Compound	Space group	Case	Theory	Remark	Result	observed
AlTaTi2C2	P63mc	-	MACE-MPA-0 (machine-learned potential)	-	formation enthalpy -0.77 eV per atom	-
LiBC (lithium borocarbide)	P63/mmc	(11-20)-oriented surface, 8.2 Å thick film	PBE	-	E_vac − E_CBM 3.35 eV	-
Hf4Sr2PbBaO12	I4/mmm	-	MACE-MPA-0 (machine-learned potential)	doubtful: the cell and its end members may not have kept one structure	enthalpy of mixing ΔH_mix from the P4/mmm end members BaSrHf2O6 and PbSrHf2O6 -2.656 meV atom⁻¹	-
RuGe2(1 1 1) slab	Fm-3m	16.9 Å thick film	PBE	-	density of electronic states g(E) within roughly 0.2 eV on either side of the Fermi level 0.716 states/eV per atom	-
β-divanadium pentoxide	-	two-dimensional crystal, 2L	PBE+D3(BJ)	-	cleavage energy Ecl 0.35 J/m2	-
Mg3SSe2	I-4m2	(100) surface, 4.1 Å film	PBEsol	-	average nearest-neighbor distance ⟨dNN⟩ 2.427 Å; height difference between the highest and lowest nuclei in the film 3.987 Å; shortest interatomic distance d_min 2.362 Å	-
AlGaInN3	P3m1	-	PBE+D3(BJ)	-	theoretical largest energy gap near the Fermi level 0.647 eV; theoretical gap between the highest occupied and lowest unoccupied levels 0.647 eV	-
SiGe5	I-4m2	(100) surface, 8.0 Å film, hydrogen-capped	PBE	-	theoretical band gap 1.18 eV	-
SnTiSr2O6(1 0 0) slab	I4/m	11.3 Å thick film	PBE	-	theoretical smallest valence-to-conduction band gap at the same k-point 2.674 eV	-
PtTiSi2	Pm	silver at the platinum position (AgPt) (site 2 of 4), 1 of 8 replaced	PBE	-	density of electronic states g(E) within roughly 0.4 eV on either side of the Fermi level 0.577 states/eV per atom	-
TiSnS3Se	P3m1	neutral S vacancy (site 2 of 3), under +1.6% of biaxial strain in the (0001) plane, 24-atom cell, from the pure elements	PET-OMat-S+D3(BJ) (machine-learned potential)	-	defect formation energy 2.76 eV	-
GeS (germanium(II) sulfide)	R3m	(11-20)-oriented surface, 3.8 Å thick film	PBE	-	E_vac − E_CBM 3.83 eV	GeS (Pnma): electron affinity 4.11 eV (photoemission ionisation energy minus band gap)
AlCuCo	F-43m	-	LDA	-	theoretical band gap 0.00 eV	-
Ge3Si2C	Imm2	neutral C vacancy, 30-atom cell	PBEsol	-	density of electronic states g(E) within roughly 0.4 eV on either side of the Fermi level 0.207 states/eV per atom	-
CuNi3Pt2(0 0 1) slab	P2/m	18.7 Å thick film	LDA	-	average nearest-neighbor distance ⟨dNN⟩ 2.501 Å; height difference between the highest and lowest nuclei in the film 16.59 Å; shortest interatomic distance d_min 2.477 Å	-
β-TaNO	-	-	r²SCAN	-	lattice parameter along the a axis 4.980 Å; cell length b 5.042 Å; c-axis lattice parameter 5.196 Å	a = 4.967, b = 5.035, c = 5.183 Å (baddeleyite (monoclinic), 300 K, powder XRD, on the paper's own axes)
Cd2PbS3	Imm2	-	PET-MAD-S 1.6 (machine-learned potential)	-	V/N 28.3 Å^3/atom	-
M-YTaO4	C2/c	Ti substituting for Y, 25% Ti	PBE	-	net spin magnetic moment per cell 0.999 μ_B; maximum local spin moment 0.873 μ_B	-
Al3Ga3Sb5P	Cm	-	PET-OMAD-S (machine-learned potential)	-	V/N 27.2 Å^3/atom	-
TiGe(0001) slab	P63/mmc	10.1 Å thick film	PBEsol	-	work function 4.66 eV	-
WTiSi4	F222	zirconium at the titanium position (ZrTi), 1 of 6 replaced	PBE	-	density of electronic states g(E) within roughly 0.4 eV on either side of the Fermi level 0.339 states/eV per atom	-
GaCa2Sb(0 1 0) slab	Amm2	4.6 Å thick film	PBE+D4	doubtful: it includes the strain energy of another functional's geometry	surface energy per unit area 0.89 J/m2	-
fcc copper(3 1 1) slab	-	17.0 Å thick film	LDA	-	average nearest-neighbor distance ⟨dNN⟩ 2.454 Å; height difference between the highest and lowest nuclei in the film 15.76 Å; shortest interatomic distance d_min 2.411 Å	-
InAlGa2O6	R3	neutral indium vacancy defect (VIn), 40 atoms per supercell	HSE06@PBE	-	theoretical largest energy gap near the Fermi level 2.308 eV; theoretical gap between the highest occupied and lowest unoccupied levels 0.426 eV; net spin magnetic moment per cell 2.999 μ_B; maximum local spin moment 0.309 μ_B	-